DFT results

Task: estimate the r2SCAN meta-GGA result for intermetallic Cu2Pt2NiAl5 in Amm2.
Answer: calculated density 8.829 g/cm3, mean NN distance 2.553 Å, a 3.203 Å, unit cell dimension b 4.077 Å, lattice parameter c 20.48 Å and average distance between Cu and its 8 nearest neighbours 2.590 Å

Q: What does HSE06 hybrid DFT give for Cu2 Fr1 Li1 Na2 P2 in C2/m?
A: The calculated density is 3.886 g/cm3, the mean NN distance is 2.656 Å, the a is 9.122 Å, the unit cell dimension b is 5.318 Å, the lattice parameter c is 8.610 Å and the lattice parameter β (conventional cell) is 107.9 degrees.

Q: What does r2SCAN meta-GGA give for Rb2InGaAs2O in Cm?
A: The calculated density is 4.722 g/cm3, the mean NN distance is 2.455 Å, the a is 12.67 Å, the unit cell dimension b is 4.182 Å, the lattice parameter c is 8.058 Å and the lattice parameter β (conventional cell) is 120.8 degrees.

Q: What does r2SCAN meta-GGA give for intermetallic Ti6AlPb in P-3m1?
A: The calculated density is 6.178 g/cm3, the mean NN distance is 2.850 Å, the a is 5.852 Å, the lattice parameter c is 9.450 Å and the average distance between Pb and its 12 nearest neighbours is 2.946 Å.

Q: What does r2SCAN meta-GGA give for CaMgW2O8 in I-4?
A: The calculated density is 6.456 g/cm3, the mean NN distance is 1.894 Å, the a is 5.124 Å, the lattice parameter c is 10.97 Å, the average distance between Ca and its 8 nearest neighbours is 2.399 Å and the average distance between Mg and its 8 nearest neighbours is 2.316 Å.

Q: What does DFT (PBEsol) give for Cs2Pt3S4 in Fmmm?
A: The calculated density is 6.843 g/cm3, the mean NN distance is 2.639 Å, the a is 6.418 Å, the unit cell dimension b is 10.90 Å, the lattice parameter c is 13.58 Å and the average distance between Pt and its 4 nearest neighbours is 2.345 Å.
Experimentally, it has a = 6.39, b = 10.86, c = 13.6 Å (diffraction, on the paper's own axes).

Q: What does HSE06 hybrid DFT give for Cs3RbNa2As2 (cesium rubidium sodium arsenide) in P3m1?
A: The calculated density is 3.470 g/cm3, the mean NN distance is 3.406 Å, the a is 5.414 Å, the lattice parameter c is 12.82 Å, the average distance between Rb and its 11 nearest neighbours is 3.780 Å and the average distance between Cs and its 11 nearest neighbours is 3.893 Å.

Task: estimate the HSE06 hybrid DFT result for Pb8SeS5Te2 in Fmm2.
Answer: calculated density 7.601 g/cm3, mean NN distance 2.934 Å, a 8.631 Å, unit cell dimension b 12.28 Å, lattice parameter c 17.74 Å and average distance between Se and its 6 nearest neighbours 3.055 Å

Task: estimate the DFT (PBEsol) result for C4 Li1 N4 Na3 in Pm.
Answer: calculated density 1.038 g/cm3, mean NN distance 1.561 Å, a 7.484 Å, unit cell dimension b 4.063 Å, lattice parameter c 9.471 Å and lattice parameter β (conventional cell) 91.99 degrees

Task: estimate the HSE06 hybrid DFT result for Ba2 Br1 Cl1 N6 in Pm.
Answer: calculated density 3.869 g/cm3, mean NN distance 1.936 Å, a 5.665 Å, unit cell dimension b 4.548 Å, lattice parameter c 8.045 Å and lattice parameter β (conventional cell) 101.0 degrees

Q: What does r2SCAN meta-GGA give for intermetallic LaRh4Hg in F-43m (remark: doubtful)?
A: The calculated density is 11.62 g/cm3.

Task: estimate the r2SCAN meta-GGA result for La4Se3S in Pm-3m.
Answer: calculated density 6.166 g/cm3, mean NN distance 3.028 Å, a 6.056 Å, average distance between S and its 6 nearest neighbours 3.028 Å and average distance between Se and its 6 nearest neighbours 3.028 Å

Task: estimate the HSE06 hybrid DFT result for Sr2LaFeO6 (strontium lanthanum iron oxide) in Fm-3m (remark: not the ground state).
Answer: calculated density 5.497 g/cm3, mean NN distance 2.106 Å, a 8.258 Å and average distance between Sr and its 12 nearest neighbours 2.928 Å

Q: What does r2SCAN meta-GGA give for intermetallic TiPt4Au4 in Cm?
A: The calculated density is 18.42 g/cm3, the mean NN distance is 2.736 Å, the a is 12.15 Å, the unit cell dimension b is 3.941 Å, the lattice parameter c is 8.577 Å and the lattice parameter β (conventional cell) is 134.8 degrees.

Q: What does DFT (PBEsol) give for intermetallic Ru4Co4NiRh3 in Fmm2?
A: The calculated density is 11.37 g/cm3, the mean NN distance is 2.474 Å, the a is 5.218 Å, the unit cell dimension b is 7.320 Å, the lattice parameter c is 15.41 Å and the average distance between Ni and its 12 nearest neighbours is 2.585 Å.

Task: estimate the DFT (PBEsol) result for intermetallic Co4Pt4NiRh5 in Pm.
Answer: calculated density 14.40 g/cm3, mean NN distance 2.566 Å, a 4.609 Å, unit cell dimension b 2.660 Å, lattice parameter c 15.03 Å and lattice parameter β (conventional cell) 95.88 degrees

Task: estimate the HSE06 hybrid DFT result for Bi4 Mg2 Ni4 Ti1 Zr1 in I-4.
Answer: calculated density 9.025 g/cm3, mean NN distance 2.616 Å, a 6.136 Å, lattice parameter c 12.30 Å, average distance between Zr and its 4 nearest neighbours 2.640 Å and average distance between Ti and its 4 nearest neighbours 2.557 Å

Q: What does r2SCAN meta-GGA give for intermetallic BaIrAl2In2 in Pmc21?
A: The calculated density is 7.163 g/cm3, the mean NN distance is 2.783 Å, the a is 4.195 Å, the unit cell dimension b is 7.814 Å, the lattice parameter c is 8.673 Å and the average distance between In and its 2 nearest neighbours is 2.759 Å.

Q: What does r2SCAN meta-GGA give for Al2B2PSb2As in Cm?
A: The calculated density is 4.412 g/cm3, the mean NN distance is 2.237 Å, the average distance between As and its 4 nearest neighbours is 2.307 Å and the average distance between Sb and its 4 nearest neighbours is 2.469 Å.

Q: What does r2SCAN meta-GGA give for intermetallic CaLa2Au6 in P6/mmm?
A: The calculated density is 11.58 g/cm3, the mean NN distance is 2.914 Å, the a is 8.204 Å, the lattice parameter c is 3.689 Å and the average distance between Au and its 3 nearest neighbours is 2.735 Å.

Task: estimate the r2SCAN meta-GGA result for intermetallic Ti6Fe2CoIr3 in I4mm.
Answer: calculated density 10.13 g/cm3, mean NN distance 2.606 Å, a 4.286 Å, lattice parameter c 18.47 Å, average distance between Ir and its 13 nearest neighbours 2.814 Å and average distance between Co and its 13 nearest neighbours 2.794 Å

Task: estimate the r2SCAN meta-GGA result for InAl3O6 (indium aluminum oxide) in Cm.
Answer: calculated density 4.812 g/cm3, mean NN distance 1.853 Å, a 11.20 Å, unit cell dimension b 2.977 Å, lattice parameter c 6.275 Å and lattice parameter β (conventional cell) 105.8 degrees

Task: estimate the DFT (PBEsol) result for Li6Ce2Bi3As (lithium cerium bismuth arsenide) in Cm.
Answer: calculated density 6.561 g/cm3, mean NN distance 2.764 Å, a 16.49 Å, unit cell dimension b 4.541 Å, lattice parameter c 7.868 Å and lattice parameter β (conventional cell) 118.4 degrees

Q: What does HSE06 hybrid DFT give for C4 Cs1 O4 Rb3 in Amm2?
A: The calculated density is 3.498 g/cm3, the mean NN distance is 1.791 Å, the a is 5.995 Å, the unit cell dimension b is 6.000 Å, the lattice parameter c is 13.23 Å and the average distance between Cs and its 9 nearest neighbours is 3.096 Å.

Task: estimate the r2SCAN meta-GGA result for Sr2CaV2O7 in Amm2.
Answer: calculated density 4.958 g/cm3, mean NN distance 2.062 Å, a 5.358 Å, unit cell dimension b 5.358 Å, lattice parameter c 20.03 Å and average distance between Sr and its 9 nearest neighbours 2.645 Å

Q: What does r2SCAN meta-GGA give for Ge1 O3 Ta1 in C2?
A: The calculated density is 6.393 g/cm3, the mean NN distance is 1.994 Å, the a is 5.277 Å, the unit cell dimension b is 9.078 Å, the lattice parameter c is 6.742 Å and the lattice parameter β (conventional cell) is 104.1 degrees.

Q: What does r2SCAN meta-GGA give for Sc3VO6 in R3?
A: The calculated density is 4.131 g/cm3, the mean NN distance is 2.040 Å, the a is 5.273 Å, the lattice parameter c is 14.12 Å, the average distance between V and its 6 nearest neighbours is 2.037 Å and the average distance between Sc and its 6 nearest neighbours is 2.131 Å.

Task: estimate the r2SCAN+D3(BJ) result for Bi4 Se5 Te1 in Cm.
Answer: calculated density 7.428 g/cm3, mean NN distance 2.910 Å, a 20.40 Å, unit cell dimension b 4.166 Å, lattice parameter c 7.196 Å and lattice parameter β (conventional cell) 96.70 degrees

Q: What does DFT (PBEsol) give for intermetallic BaSrPt2In4 in P-1?
A: The calculated density is 9.003 g/cm3, the mean NN distance is 2.862 Å, the a is 5.975 Å, the unit cell dimension b is 8.730 Å, the lattice parameter c is 9.138 Å and the average distance between Ba and its 13 nearest neighbours is 3.488 Å.

Task: estimate the r2SCAN meta-GGA result for Y2Sc4AsS5 in P1.
Answer: calculated density 4.228 g/cm3, mean NN distance 2.642 Å, a 6.581 Å, unit cell dimension b 6.582 Å, lattice parameter c 6.582 Å and average distance between Sc and its 6 nearest neighbours 2.665 Å

Task: estimate the HSE06 hybrid DFT result for Al1 As3 B1 Ga1 in Pm.
Answer: calculated density 4.725 g/cm3, mean NN distance 2.234 Å, a 6.660 Å, unit cell dimension b 3.775 Å, lattice parameter c 9.289 Å and lattice parameter β (conventional cell) 90.35 degrees

Task: estimate the r2SCAN+D3(BJ) result for Hf2 Pt1 S2 Se2 Te2 in Cm.
Answer: calculated density 7.454 g/cm3, mean NN distance 2.570 Å, a 14.28 Å, unit cell dimension b 3.723 Å, lattice parameter c 9.254 Å and lattice parameter β (conventional cell) 111.2 degrees